{"compound": "Cd4HgS5", "space_group": "Imm2", "system": "+3% biaxial strain in the (001) plane", "method": "HSE06+D3(BJ)", "theoretical minimum direct energy gap [eV]": 1.613}
{"compound": "Fe5NiO8", "space_group": "No. 166", "method": "PBE", "remark": "not the ground state", "degree of spin polarisation around E_F [%]": -18.32, "highest spin magnetic moment among all atomic sites [Bohr magnetons]": 3.778}
{"compound": "GeSSe", "system": "ultrathin sheet, in-plane strain: -1.5%, biaxial", "method": "PBE", "remark": "without LO-TO splitting", "highest Γ-point phonon frequency [1/cm]": 359}
{"compound": "diamond (C)", "system": "ε_[110] = -1.5%, uniaxial", "method": "r2SCAN", "lowest ω_opt(Γ) (< 0 if imaginary) [1/cm]": 1322, "ε_∞ (isotropic average)": 5.761, "long-wavelength index of refraction (isotropic average)": 2.400, "experiment": "unstrained C (Fd-3m): electronic permittivity 5.7; unstrained C (diamond, Fd-3m): refractive index 2.42 (at 514.5 nm)"}